Relaxed structures from a DFT study of Pt on Li's site in LiNbO3 (R3c)

They can include metastable forms and reference structures, such as a clean host or a free molecule. Learned potentials proposed many of the starting structures, and made any amorphous part.

A periodic cell (Li15Nb16O48Pt, charge +7), relaxed in DD-RSH-CAM with forces of up to 0.21 eV/Å left:
80
Lattice="-5.1376 -8.8986 0 -10.2753 0 0 -5.1376 -2.9662 -9.2559" pbc="T T T"
Li -12.698 -7.443 -9.229
Li -7.72 -7.125 -9.158
Pt -15.296 -3.09 -8.957
Nb -13.031 -10.27 -8.56
Nb -15.403 -6.208 -8.591
Nb -17.816 -10.402 -8.536
Nb -10.277 -5.906 -8.533
O -6.5 -2.737 -7.774
O -17.446 -8.874 -7.66
O -12.196 -8.878 -7.714
O -9.23 -7.194 -7.701
O -11.898 -6.21 -7.68
O -6.741 -6.168 -7.706
O -14.821 -4.465 -7.682
O -9.687 -4.38 -7.655
O -9.339 -10.796 -7.639
O -14.484 -10.588 -7.595
O -14.395 -7.317 -7.617
O -11.792 -2.791 -7.62
Li -10.295 -8.846 -7.171
Li -7.741 -4.576 -7.109
Li -12.818 -4.513 -7.086
Li -15.409 -8.902 -6.774
Nb -7.752 -7.459 -6.219
Nb -12.84 -7.383 -6.209
Nb -10.266 -2.975 -6.19
Nb -5.122 -2.977 -5.992
O -13.852 -8.688 -5.36
O -16.387 -7.688 -5.406
O -13.414 -5.865 -5.364
O -15.987 -10.367 -5.344
O -8.744 -8.7 -5.322
O -11.205 -7.659 -5.316
O -8.343 -5.877 -5.343
O -11.253 -4.278 -5.273
O -6.109 -4.328 -5.262
O -8.609 -3.193 -5.312
O -10.952 -10.382 -5.226
O -13.748 -3.131 -5.242
Li -15.362 -6.049 -5.005
Li -17.918 -10.266 -4.779
Li -12.933 -10.339 -4.759
Li -10.281 -5.979 -4.798
Nb -7.831 -4.49 -4.042
Nb -15.38 -8.842 -3.921
Nb -10.41 -8.829 -3.948
Nb -12.7 -4.37 -3.933
O -14.8 -7.262 -3.173
O -6.749 -9.109 -3.08
O -11.925 -9.114 -2.958
O -9.724 -7.362 -2.993
O -6.828 -5.808 -2.98
O -11.888 -5.732 -2.976
O -9.368 -4.706 -3.021
O -4.176 -4.538 -3.023
O -7.103 -2.998 -2.989
O -9.242 -1.235 -3.004
O -4.145 -1.228 -2.969
O -12.145 -2.903 -2.943
Li -7.795 -7.483 -2.614
Li -12.913 -7.426 -2.541
Li -10.202 -2.944 -2.505
Li -5.105 -2.83 -2.264
Nb -5.233 -5.639 -2.016
Nb -2.71 -1.399 -1.791
Nb -10.311 -5.948 -1.692
Nb -7.67 -1.704 -1.738
O -5.723 -4.37 -0.786
O -8.817 -2.785 -0.761
O -8.038 -8.751 -0.728
O -11.448 -7.205 -0.743
O -8.694 -6.191 -0.689
O -10.936 -4.416 -0.721
O -3.541 -2.639 -0.709
O -6.122 -1.72 -0.721
O -5.343 -7.258 -0.642
O -4.085 -6.55 -0.603
O -11.069 -1.411 -0.607
O -13.62 -8.987 -0.505
Li -5.24 -0.134 0

A periodic cell (Li15Nb16O48Pt, charge +7, net moment 2 μB), relaxed in DD-RSH-CAM with forces of up to 0.20 eV/Å left:
80
Lattice="-5.1376 -8.8986 0 -10.2753 0 0 -5.1376 -2.9662 -9.2559" pbc="T T T"
Li -12.706 -7.449 -9.227
Li -7.701 -7.094 -9.171
Pt -15.289 -3.011 -8.883
Nb -15.387 -6.163 -8.576
Nb -17.797 -10.331 -8.503
Nb -13.032 -10.309 -8.527
Nb -10.281 -5.914 -8.539
O -12.213 -8.89 -7.712
O -9.221 -7.2 -7.709
O -11.898 -6.211 -7.68
O -6.737 -6.146 -7.711
O -14.83 -4.423 -7.652
O -9.696 -4.379 -7.663
O -6.582 -2.77 -7.727
O -9.304 -10.723 -7.604
O -14.512 -10.586 -7.596
O -17.374 -8.83 -7.639
O -14.399 -7.299 -7.605
O -11.824 -2.788 -7.644
Li -10.302 -8.854 -7.172
Li -7.73 -4.536 -7.138
Li -12.835 -4.525 -7.039
Li -15.392 -8.885 -6.766
Nb -7.746 -7.452 -6.218
Nb -12.84 -7.391 -6.219
Nb -10.283 -2.974 -6.2
Nb -5.146 -2.983 -5.996
O -15.998 -10.365 -5.35
O -13.855 -8.691 -5.356
O -16.387 -7.675 -5.386
O -13.41 -5.876 -5.363
O -8.369 -5.874 -5.355
O -8.738 -8.694 -5.326
O -11.204 -7.657 -5.317
O -11.266 -4.276 -5.288
O -6.123 -4.343 -5.258
O -8.628 -3.193 -5.315
O -10.96 -10.375 -5.228
O -13.767 -3.144 -5.239
Li -15.353 -6.042 -5.002
Li -17.931 -10.274 -4.771
Li -12.93 -10.339 -4.779
Li -10.304 -5.976 -4.777
Nb -7.836 -4.518 -4.07
Nb -10.411 -8.828 -3.955
Nb -15.383 -8.856 -3.916
Nb -12.708 -4.364 -3.94
O -14.793 -7.288 -3.155
O -6.751 -9.114 -3.077
O -11.938 -9.12 -2.971
O -9.736 -7.366 -2.986
O -6.828 -5.828 -2.984
O -11.87 -5.711 -2.984
O -9.357 -4.704 -3.018
O -4.175 -4.572 -3.019
O -7.053 -3.036 -3.03
O -12.161 -2.9 -2.954
O -9.242 -1.26 -3.001
O -4.16 -1.24 -2.989
Li -7.812 -7.49 -2.594
Li -12.869 -7.39 -2.617
Li -10.225 -2.969 -2.498
Li -5.08 -2.862 -2.271
Nb -5.241 -5.666 -2.011
Nb -7.641 -1.762 -1.812
Nb -2.735 -1.388 -1.801
Nb -10.288 -5.928 -1.672
O -5.716 -4.397 -0.783
O -8.07 -8.75 -0.749
O -11.467 -7.172 -0.741
O -8.694 -6.203 -0.682
O -10.905 -4.389 -0.716
O -8.78 -2.757 -0.738
O -3.553 -2.639 -0.715
O -6.132 -1.729 -0.736
O -5.318 -7.237 -0.602
O -14.294 -6.606 -0.622
O -11.085 -1.454 -0.629
O -13.578 -9.039 -0.52
Li -5.246 -0.14 -0.016

A periodic cell (Li15Nb16O48Pt, charge +6, net moment 3 μB), relaxed in DD-RSH-CAM with forces of up to 0.16 eV/Å left:
80
Lattice="-5.1376 -8.8986 0 -10.2753 0 0 -5.1376 -2.9662 -9.2559" pbc="T T T"
Pt -5.135 -2.964 -8.933
Nb -17.797 -10.259 -8.567
Nb -13.034 -10.284 -8.562
Nb -15.401 -6.146 -8.563
Nb -10.272 -5.929 -8.517
O -9.381 -10.64 -7.713
O -12.225 -8.912 -7.678
O -9.216 -7.195 -7.664
O -11.9 -6.223 -7.67
O -6.722 -6.124 -7.683
O -9.709 -4.385 -7.664
O -14.793 -4.346 -7.712
O -11.874 -2.751 -7.681
O -6.642 -2.807 -7.71
O -14.521 -10.587 -7.604
O -17.317 -8.821 -7.606
O -14.398 -7.282 -7.602
Li -10.293 -8.852 -7.055
Li -12.792 -4.455 -7.063
Li -7.738 -4.487 -7.056
Li -15.409 -8.898 -6.759
Nb -12.864 -7.377 -6.202
Nb -7.726 -7.447 -6.204
Nb -10.24 -2.963 -6.202
Nb -5.135 -2.965 -6.037
O -16.005 -10.354 -5.33
O -10.945 -10.351 -5.275
O -13.86 -8.683 -5.332
O -8.734 -8.696 -5.337
O -16.379 -7.661 -5.325
O -11.207 -7.643 -5.315
O -13.443 -5.884 -5.334
O -8.322 -5.878 -5.321
O -11.294 -4.275 -5.322
O -6.103 -4.303 -5.269
O -8.652 -3.215 -5.334
O -13.767 -3.135 -5.269
Li -12.935 -10.387 -4.791
Li -17.939 -10.294 -4.781
Li -15.361 -6.005 -4.784
Li -10.273 -5.932 -4.765
Nb -10.414 -8.811 -3.959
Nb -7.71 -4.607 -3.961
Nb -12.696 -4.367 -3.959
Nb -15.408 -8.895 -3.897
O -11.941 -9.091 -2.967
O -6.767 -9.131 -3.021
O -14.794 -7.374 -3.015
O -9.693 -7.379 -3.003
O -6.705 -5.789 -2.966
O -11.818 -5.708 -2.999
O -9.31 -4.711 -3.001
O -4.152 -4.617 -3.025
O -7.055 -2.988 -3.028
O -12.175 -2.909 -2.966
O -9.263 -1.299 -3.019
O -4.202 -1.29 -3.022
Li -7.767 -7.439 -2.528
Li -12.83 -7.343 -2.519
Li -10.218 -3.008 -2.517
Li -5.135 -2.965 -2.33
Nb -4.954 -5.75 -1.796
Nb -7.643 -1.728 -1.797
Nb -2.815 -1.412 -1.794
Nb -10.273 -5.929 -1.681
O -8.258 -8.825 -0.727
O -11.312 -7.221 -0.717
O -13.789 -6.231 -0.723
O -8.643 -6.186 -0.71
O -5.702 -4.453 -0.72
O -10.869 -4.389 -0.714
O -8.782 -2.73 -0.726
O -3.575 -2.714 -0.725
O -6.143 -1.74 -0.719
O -13.697 -8.931 -0.609
O -5.964 -7.396 -0.608
O -11.164 -1.466 -0.606
Li -7.571 -4.453 -0.014
Li -2.628 -4.33 -0.018
Li -5.211 -0.106 -0.018

A periodic cell (Li15Nb16O48Pt, charge +5, net moment 2 μB), relaxed in DD-RSH-CAM with forces of up to 0.28 eV/Å left:
80
Lattice="-5.1376 -8.8986 0 -10.2753 0 0 -5.1376 -2.9662 -9.2559" pbc="T T T"
Pt -5.138 -2.94 -8.969
Nb -17.793 -10.257 -8.562
Nb -12.956 -10.253 -8.598
Nb -15.402 -6.116 -8.565
Nb -10.267 -5.926 -8.518
O -9.375 -10.614 -7.742
O -12.243 -8.866 -7.65
O -9.22 -7.202 -7.668
O -11.899 -6.206 -7.67
O -6.728 -6.114 -7.69
O -9.696 -4.395 -7.657
O -14.792 -4.336 -7.731
O -6.63 -2.791 -7.726
O -11.858 -2.749 -7.686
O -14.447 -10.623 -7.636
O -17.302 -8.819 -7.607
O -14.407 -7.259 -7.609
Li -10.29 -8.857 -7.058
Li -7.738 -4.461 -7.052
Li -12.78 -4.45 -7.015
Li -15.375 -8.921 -6.784
Nb -12.857 -7.379 -6.201
Nb -7.715 -7.441 -6.2
Nb -10.251 -2.979 -6.2
Nb -5.137 -2.959 -6.062
O -15.994 -10.336 -5.362
O -10.941 -10.339 -5.304
O -13.858 -8.68 -5.337
O -8.73 -8.696 -5.342
O -16.38 -7.645 -5.316
O -11.207 -7.629 -5.303
O -13.446 -5.876 -5.343
O -8.333 -5.877 -5.331
O -6.108 -4.291 -5.288
O -11.306 -4.246 -5.322
O -8.646 -3.219 -5.335
O -13.78 -3.141 -5.27
Li -12.933 -10.391 -4.798
Li -17.925 -10.314 -4.756
Li -10.303 -5.895 -4.753
Li -15.349 -5.987 -4.663
Nb -7.711 -4.602 -3.97
Nb -15.411 -8.906 -3.9
Nb -10.393 -8.809 -3.95
Nb -12.791 -4.401 -3.908
O -6.781 -9.17 -3.049
O -11.939 -9.086 -2.975
O -14.788 -7.41 -3.008
O -9.673 -7.393 -2.991
O -6.706 -5.781 -2.99
O -11.793 -5.72 -3.01
O -9.312 -4.706 -3.009
O -4.155 -4.729 -3.007
O -7.048 -2.988 -3.029
O -12.21 -2.934 -2.958
O -9.262 -1.319 -3.038
O -4.22 -1.317 -3.041
Li -12.841 -7.324 -2.512
Li -10.248 -3.009 -2.526
Li -7.659 -7.456 -2.389
Li -5.119 -3.077 -2.334
Nb -7.629 -1.718 -1.802
Nb -2.839 -1.406 -1.793
Nb -10.266 -5.924 -1.684
Nb -5.055 -5.896 -1.644
O -8.33 -8.846 -0.742
O -6.039 -7.338 -0.662
O -11.3 -7.214 -0.713
O -13.76 -6.215 -0.717
O -8.632 -6.154 -0.717
O -10.863 -4.378 -0.726
O -5.71 -4.444 -0.725
O -8.772 -2.723 -0.732
O -3.588 -2.732 -0.729
O -6.144 -1.725 -0.712
O -13.704 -8.914 -0.64
O -11.185 -1.437 -0.638
Li -2.634 -4.344 -0.055
Li -7.596 -4.408 -0.009
Li -5.158 -0.076 0.001

A periodic cell (Li15Nb16O48Pt, charge +4, net moment 1 μB), relaxed in DD-RSH-CAM with forces of up to 0.12 eV/Å left:
80
Lattice="-5.1376 -8.8986 0 -10.2753 0 0 -5.1376 -2.9662 -9.2559" pbc="T T T"
Li -10.26 -3.044 -9.25
Pt -5.115 -2.952 -9.005
Nb -17.809 -10.334 -8.604
Nb -12.932 -10.266 -8.599
Nb -15.397 -6.124 -8.561
Nb -10.27 -5.933 -8.53
O -9.379 -10.639 -7.757
O -14.771 -4.356 -7.763
O -12.227 -8.87 -7.655
O -9.234 -7.203 -7.664
O -11.903 -6.198 -7.671
O -6.73 -6.131 -7.696
O -9.686 -4.405 -7.662
O -11.82 -2.757 -7.664
O -6.621 -2.807 -7.745
O -14.426 -10.624 -7.645
O -17.366 -8.868 -7.64
O -14.409 -7.277 -7.611
Li -10.267 -8.87 -7.047
Li -7.735 -4.471 -7.011
Li -12.79 -4.449 -7.02
Li -15.411 -8.936 -6.808
Nb -12.851 -7.393 -6.199
Nb -7.726 -7.422 -6.202
Nb -10.255 -2.986 -6.202
Nb -5.131 -2.958 -6.088
O -15.991 -10.345 -5.365
O -16.371 -7.661 -5.351
O -10.931 -10.343 -5.319
O -13.845 -8.688 -5.331
O -8.741 -8.702 -5.35
O -11.201 -7.619 -5.313
O -13.447 -5.882 -5.348
O -8.304 -5.885 -5.327
O -11.293 -4.255 -5.313
O -6.108 -4.278 -5.292
O -13.774 -3.15 -5.294
O -8.638 -3.221 -5.342
Li -17.929 -10.316 -4.755
Li -15.376 -5.987 -4.654
Li -10.257 -5.894 -4.738
Li -7.783 -1.501 -4.678
Nb -10.383 -8.808 -3.958
Nb -15.421 -8.896 -3.907
Nb -7.691 -4.501 -3.915
Nb -12.8 -4.417 -3.898
O -6.799 -9.159 -3.067
O -4.218 -1.321 -3.05
O -11.925 -9.094 -3.004
O -14.813 -7.375 -3.043
O -9.667 -7.39 -2.998
O -11.818 -5.735 -2.996
O -6.707 -5.742 -2.985
O -9.331 -4.72 -3.018
O -4.167 -4.696 -3.018
O -12.202 -2.933 -2.969
O -7.137 -2.931 -3.008
O -9.293 -1.298 -3.025
Li -10.231 -2.999 -2.499
Li -12.899 -7.412 -2.392
Li -7.65 -7.434 -2.405
Li -5.207 -3.025 -2.33
Nb -2.831 -1.421 -1.796
Nb -10.266 -5.924 -1.685
Nb -5.048 -5.89 -1.634
Nb -7.711 -1.559 -1.648
O -13.604 -8.884 -0.685
O -8.318 -8.856 -0.749
O -6.021 -7.335 -0.683
O -11.278 -7.236 -0.721
O -13.751 -6.154 -0.73
O -8.631 -6.162 -0.721
O -10.868 -4.388 -0.72
O -5.719 -4.429 -0.722
O -8.777 -2.767 -0.73
O -3.573 -2.732 -0.729
O -6.135 -1.72 -0.714
O -11.164 -1.435 -0.668
Li -7.61 -4.4 -0.044
Li -2.63 -4.393 -0.032

A periodic cell (Li15Nb16O48Pt, charge +3), relaxed in DD-RSH-CAM with forces of up to 0.12 eV/Å left:
80
Lattice="-5.1376 -8.8986 0 -10.2753 0 0 -5.1376 -2.9662 -9.2559" pbc="T T T"
Pt -5.136 -2.965 -9.015
Nb -17.829 -10.341 -8.606
Nb -12.943 -10.269 -8.603
Nb -15.455 -6.075 -8.602
Nb -10.273 -5.929 -8.533
O -9.386 -10.63 -7.763
O -14.783 -4.351 -7.763
O -6.65 -2.816 -7.76
O -12.235 -8.867 -7.666
O -9.244 -7.209 -7.666
O -11.898 -6.19 -7.67
O -6.756 -6.163 -7.672
O -9.682 -4.401 -7.665
O -11.832 -2.765 -7.669
O -14.442 -10.611 -7.649
O -17.373 -8.88 -7.644
O -14.42 -7.205 -7.644
Li -10.276 -8.866 -7.012
Li -12.808 -4.46 -7.016
Li -7.733 -4.47 -7.013
Li -15.409 -8.899 -6.841
Nb -12.833 -7.39 -6.198
Nb -7.73 -7.414 -6.199
Nb -10.263 -2.983 -6.199
Nb -5.136 -2.964 -6.103
O -16.007 -10.35 -5.362
O -13.861 -8.686 -5.362
O -8.744 -8.709 -5.357
O -16.376 -7.657 -5.354
O -13.449 -5.87 -5.354
O -10.921 -10.352 -5.318
O -11.219 -7.641 -5.315
O -8.32 -5.888 -5.324
O -11.289 -4.263 -5.325
O -6.118 -4.282 -5.311
O -13.781 -3.156 -5.31
O -8.638 -3.214 -5.348
Li -12.901 -10.374 -4.668
Li -17.945 -10.326 -4.668
Li -15.381 -5.984 -4.667
Li -10.272 -5.929 -4.723
Nb -15.409 -8.895 -3.914
Nb -10.306 -8.878 -3.902
Nb -7.702 -4.484 -3.904
Nb -12.808 -4.426 -3.904
O -6.767 -9.142 -3.063
O -14.802 -7.368 -3.057
O -9.255 -1.293 -3.058
O -11.896 -9.114 -3
O -9.663 -7.367 -3.007
O -11.823 -5.741 -3.006
O -6.714 -5.744 -2.992
O -9.335 -4.691 -3.009
O -4.176 -4.691 -3.021
O -12.215 -2.941 -2.996
O -7.104 -2.936 -3.02
O -4.129 -1.275 -3.018
Li -7.664 -7.451 -2.4
Li -12.888 -7.431 -2.4
Li -10.263 -2.914 -2.399
Li -5.134 -2.963 -2.326
Nb -10.273 -5.926 -1.69
Nb -5.063 -5.889 -1.644
Nb -7.71 -1.563 -1.644
Nb -2.638 -1.436 -1.643
O -13.607 -8.899 -0.706
O -8.332 -8.835 -0.747
O -6.039 -7.335 -0.707
O -11.288 -7.236 -0.728
O -13.765 -6.162 -0.737
O -8.642 -6.153 -0.72
O -10.898 -4.401 -0.725
O -5.728 -4.435 -0.719
O -8.733 -2.795 -0.745
O -3.575 -2.741 -0.722
O -6.119 -1.72 -0.713
O -11.182 -1.562 -0.703
Li -7.643 -4.394 -0.028
Li -2.642 -4.417 -0.025
Li -5.123 -0.074 -0.027

A periodic cell (Li15Nb16O48Pt, charge +2, net moment 1 μB), relaxed in DD-RSH-CAM:
80
Lattice="-5.1376 -8.8986 0 -10.2753 0 0 -5.1376 -2.9662 -9.2559" pbc="T T T"
Pt -5.107 -3 -9.056
Nb -17.849 -10.347 -8.603
Nb -12.916 -10.297 -8.593
Nb -15.394 -6.03 -8.52
Nb -10.271 -5.941 -8.533
O -9.368 -10.651 -7.757
O -6.65 -2.833 -7.769
O -14.447 -10.622 -7.655
O -9.248 -7.221 -7.662
O -11.895 -6.204 -7.661
O -6.75 -6.184 -7.671
O -9.68 -4.411 -7.663
O -11.836 -2.773 -7.667
O -17.367 -8.888 -7.641
O -12.217 -8.892 -7.648
O -14.406 -7.285 -7.648
O -14.733 -4.525 -7.546
Li -10.265 -8.891 -6.986
Li -12.783 -4.484 -6.967
Li -7.721 -4.467 -7.013
Li -15.401 -8.918 -6.865
Nb -12.831 -7.411 -6.195
Nb -7.717 -7.414 -6.203
Nb -10.273 -2.979 -6.211
Nb -5.12 -2.979 -6.131
O -16.013 -10.351 -5.359
O -8.73 -8.713 -5.355
O -8.647 -3.205 -5.352
O -10.901 -10.361 -5.333
O -13.854 -8.707 -5.344
O -16.37 -7.653 -5.344
O -11.214 -7.655 -5.317
O -13.44 -5.902 -5.335
O -8.327 -5.891 -5.336
O -11.296 -4.266 -5.339
O -6.142 -4.264 -5.319
O -13.778 -3.154 -5.294
Li -12.875 -10.379 -4.669
Li -17.949 -10.335 -4.66
Li -15.394 -5.955 -4.661
Li -10.282 -5.937 -4.694
Nb -15.402 -8.898 -3.903
Nb -10.284 -8.879 -3.895
Nb -7.718 -4.471 -3.921
Nb -12.816 -4.431 -3.897
O -6.76 -9.14 -3.051
O -11.888 -9.13 -3.006
O -14.803 -7.372 -3.039
O -9.657 -7.381 -3.011
O -11.833 -5.751 -3.01
O -6.705 -5.722 -3.043
O -9.343 -4.693 -3.012
O -4.185 -4.674 -3.043
O -12.208 -2.948 -2.992
O -7.105 -2.934 -3.022
O -9.26 -1.299 -3.042
O -4.118 -1.287 -3.019
Li -12.871 -7.427 -2.396
Li -7.657 -7.419 -2.372
Li -5.128 -2.97 -2.336
Li -10.273 -2.915 -2.334
Nb -10.286 -5.899 -1.649
Nb -5.099 -5.885 -1.632
Nb -7.693 -1.565 -1.638
Nb -2.617 -1.451 -1.629
O -6.204 -7.149 -0.785
O -13.561 -8.91 -0.722
O -8.331 -8.851 -0.739
O -11.303 -7.243 -0.729
O -13.791 -6.169 -0.717
O -8.683 -6.153 -0.688
O -10.898 -4.413 -0.713
O -5.724 -4.382 -0.736
O -8.722 -2.8 -0.717
O -3.562 -2.749 -0.71
O -6.105 -1.71 -0.709
O -11.174 -1.623 -0.722
Li -7.651 -4.42 -0.019
Li -2.598 -4.41 -0.016
Li -5.121 -0.054 -0.024

A periodic cell (Li15Nb16O48Pt, charge +1), relaxed in DD-RSH-CAM:
80
Lattice="-5.1376 -8.8986 0 -10.2753 0 0 -5.1376 -2.9662 -9.2559" pbc="T T T"
Li -7.695 -7.351 -9.254
Pt -15.382 -3.061 -9.065
Nb -17.879 -10.35 -8.618
Nb -12.864 -10.339 -8.601
Nb -10.27 -5.945 -8.543
Nb -15.337 -5.923 -8.445
O -9.375 -10.688 -7.754
O -6.663 -2.884 -7.768
O -14.438 -10.635 -7.677
O -17.383 -8.889 -7.654
O -14.368 -7.317 -7.678
O -9.244 -7.219 -7.672
O -11.882 -6.207 -7.65
O -6.737 -6.179 -7.672
O -9.681 -4.41 -7.67
O -11.848 -2.771 -7.67
O -12.191 -8.931 -7.644
O -14.672 -4.736 -7.222
Li -10.264 -8.905 -6.959
Li -7.726 -4.47 -7.001
Li -15.386 -8.912 -6.932
Li -12.729 -4.497 -6.913
Nb -12.847 -7.429 -6.214
Nb -7.703 -7.405 -6.22
Nb -10.28 -2.959 -6.236
Nb -5.093 -2.995 -6.161
O -16.02 -10.34 -5.373
O -8.711 -8.707 -5.363
O -16.362 -7.639 -5.353
O -8.338 -5.886 -5.355
O -11.301 -4.256 -5.356
O -8.663 -3.189 -5.353
O -10.878 -10.375 -5.346
O -13.855 -8.728 -5.346
O -11.207 -7.687 -5.343
O -13.397 -5.951 -5.281
O -6.179 -4.223 -5.319
O -13.766 -3.137 -5.275
Li -12.847 -10.382 -4.676
Li -17.954 -10.329 -4.663
Li -10.297 -5.955 -4.686
Li -15.406 -5.917 -4.707
Nb -15.395 -8.894 -3.905
Nb -10.281 -8.875 -3.911
Nb -12.811 -4.427 -3.894
Nb -7.735 -4.45 -3.942
O -6.757 -9.133 -3.061
O -6.698 -5.702 -3.108
O -4.191 -4.647 -3.062
O -11.889 -9.14 -3.017
O -14.808 -7.369 -3.035
O -9.661 -7.388 -3.032
O -11.846 -5.752 -3.015
O -9.353 -4.692 -3.008
O -12.187 -2.946 -2.989
O -7.119 -2.928 -3.018
O -9.269 -1.297 -3.035
O -4.104 -1.289 -3.026
Li -12.868 -7.413 -2.399
Li -7.672 -7.394 -2.388
Li -5.127 -2.958 -2.352
Li -10.279 -2.922 -2.28
Nb -5.133 -5.86 -1.651
Nb -10.3 -5.868 -1.617
Nb -7.684 -1.555 -1.632
Nb -2.604 -1.458 -1.639
O -6.353 -6.968 -0.859
O -8.322 -8.854 -0.752
O -5.718 -4.319 -0.762
O -13.558 -8.926 -0.727
O -11.345 -7.253 -0.741
O -13.84 -6.18 -0.705
O -10.915 -4.425 -0.704
O -8.709 -2.796 -0.686
O -3.545 -2.743 -0.71
O -11.164 -1.676 -0.73
O -6.095 -1.682 -0.711
O -8.749 -6.162 -0.646
Li -7.694 -4.448 -0.008
Li -5.112 -0.023 -0.028

A periodic cell (Li15Nb16O48Pt, net moment 1 μB), relaxed in DD-RSH-CAM with forces of up to 0.21 eV/Å left:
80
Lattice="-5.1376 -8.8986 0 -10.2753 0 0 -5.1376 -2.9662 -9.2559" pbc="T T T"
Li -12.84 -7.464 -9.233
Nb -17.939 -10.332 -8.557
Nb -12.87 -10.402 -8.502
Nb -15.404 -5.904 -8.53
Nb -10.265 -5.943 -8.522
O -9.337 -10.565 -7.668
O -14.404 -7.218 -7.656
O -11.896 -6.172 -7.655
O -6.753 -6.165 -7.654
O -14.515 -10.597 -7.644
O -17.335 -8.853 -7.628
O -12.238 -8.88 -7.643
O -9.258 -7.219 -7.627
O -14.785 -4.439 -7.606
O -9.679 -4.415 -7.64
O -11.843 -2.728 -7.641
O -6.79 -2.768 -7.537
Li -15.392 -8.883 -6.968
Li -7.719 -4.462 -6.951
Li -12.837 -4.433 -6.981
Li -10.291 -8.883 -6.924
Nb -12.853 -7.413 -6.228
Nb -7.689 -7.42 -6.219
Nb -5.151 -2.969 -6.237
Nb -10.281 -2.947 -6.224
O -13.854 -8.718 -5.351
O -11.309 -4.25 -5.358
O -16.033 -10.343 -5.315
O -10.863 -10.339 -5.343
O -8.7 -8.698 -5.336
O -16.358 -7.638 -5.326
O -11.229 -7.65 -5.337
O -13.469 -5.909 -5.342
O -8.314 -5.882 -5.346
O -6.148 -4.249 -5.342
O -13.806 -3.193 -5.337
O -8.676 -3.185 -5.324
Li -12.818 -10.379 -4.698
Li -10.3 -5.939 -4.644
Li -5.141 -5.919 -4.647
Li -2.583 -1.485 -4.631
Nb -15.401 -8.916 -3.913
Nb -10.262 -8.892 -3.909
Nb -7.71 -4.49 -3.931
Nb -12.833 -4.436 -3.939
O -14.76 -7.378 -3.061
O -11.832 -5.738 -3.072
O -6.67 -5.72 -3.068
O -11.878 -9.146 -3.038
O -6.742 -9.12 -3.007
O -9.654 -7.381 -3.021
O -9.322 -4.685 -3.022
O -4.199 -4.692 -3.027
O -12.246 -2.936 -3.042
O -7.061 -2.942 -3.049
O -9.253 -1.293 -3.016
O -4.111 -1.293 -3.029
Li -12.753 -7.42 -2.424
Li -7.698 -7.388 -2.372
Li -5.089 -2.977 -2.358
Li -10.303 -2.978 -2.316
Nb -10.284 -5.902 -1.584
Nb -5.047 -5.888 -1.605
Nb -7.642 -1.613 -1.644
Nb -2.587 -1.483 -1.579
O -6.462 -7.066 -0.821
O -13.273 -8.966 -0.661
O -8.349 -8.896 -0.667
O -11.31 -7.222 -0.732
O -13.68 -5.984 -0.715
O -10.909 -4.397 -0.725
O -5.729 -4.441 -0.679
O -8.704 -2.807 -0.718
O -3.581 -2.784 -0.707
O -11.251 -1.794 -0.732
O -6.041 -1.766 -0.735
Pt -15.189 -8.323 -0.576
O -8.757 -6.124 -0.63
Li -10.305 -8.896 -0.029
Li -12.799 -4.371 -0.015

A periodic cell (Li15Nb16O48Pt, charge -1), relaxed in DD-RSH-CAM with forces of up to 0.16 eV/Å left:
80
Lattice="-5.1376 -8.8986 0 -10.2753 0 0 -5.1376 -2.9662 -9.2559" pbc="T T T"
Li -15.488 -11.831 -9.239
Li -12.825 -7.479 -9.241
Nb -18.133 -10.37 -8.575
Nb -12.84 -10.413 -8.509
Nb -10.268 -5.963 -8.543
Nb -15.403 -5.88 -8.521
O -14.503 -10.604 -7.667
O -17.394 -8.823 -7.66
O -14.404 -7.208 -7.66
O -11.903 -6.183 -7.678
O -6.752 -6.133 -7.661
O -9.703 -4.421 -7.673
O -11.867 -2.708 -7.664
O -12.226 -8.882 -7.646
O -9.284 -7.218 -7.61
O -14.778 -4.409 -7.599
O -6.765 -2.758 -7.51
O -9.253 -10.479 -7.357
Li -15.435 -8.9 -7.008
Li -12.832 -4.431 -6.954
Li -10.303 -8.858 -6.852
Li -7.748 -4.457 -6.921
Nb -7.681 -7.472 -6.265
Nb -10.307 -2.932 -6.258
Nb -12.858 -7.416 -6.236
Nb -5.149 -2.943 -6.194
O -13.852 -8.725 -5.377
O -16.356 -7.661 -5.36
O -13.444 -5.902 -5.358
O -8.296 -5.888 -5.358
O -11.318 -4.242 -5.376
O -8.698 -3.203 -5.363
O -16.031 -10.328 -5.335
O -10.906 -10.349 -5.272
O -8.705 -8.68 -5.302
O -11.226 -7.654 -5.339
O -6.14 -4.259 -5.318
O -13.811 -3.218 -5.284
Li -7.731 -1.508 -4.697
Li -17.977 -10.38 -4.63
Li -15.404 -5.94 -4.632
Li -10.295 -5.931 -4.64
Nb -7.72 -4.524 -3.962
Nb -15.397 -8.885 -3.909
Nb -10.264 -8.892 -3.889
Nb -12.83 -4.44 -3.926
O -14.731 -7.287 -3.219
O -11.816 -5.743 -3.077
O -6.673 -5.724 -3.054
O -7.079 -2.942 -3.056
O -9.236 -1.29 -3.068
O -11.881 -9.118 -3.019
O -6.746 -9.111 -3.03
O -9.64 -7.383 -3.012
O -9.319 -4.684 -3.038
O -4.179 -4.689 -3.009
O -12.226 -2.931 -3.042
O -4.118 -1.295 -3.015
Li -12.729 -7.406 -2.411
Li -7.698 -7.383 -2.353
Li -10.304 -2.988 -2.309
Li -5.101 -3.026 -2.341
Nb -7.64 -1.625 -1.687
Nb -5.019 -5.957 -1.611
Nb -10.294 -5.92 -1.56
Nb -2.587 -1.488 -1.585
O -6.446 -7.114 -0.822
O -6.056 -1.785 -0.757
O -13.266 -8.939 -0.689
O -8.341 -8.908 -0.663
O -11.293 -7.211 -0.726
O -13.629 -5.942 -0.727
O -5.707 -4.482 -0.682
O -10.889 -4.388 -0.713
O -8.709 -2.782 -0.73
O -3.573 -2.793 -0.71
O -11.242 -1.795 -0.739
Pt -15.167 -8.332 -0.648
O -8.729 -6.125 -0.636
Li -12.76 -4.396 -0.009
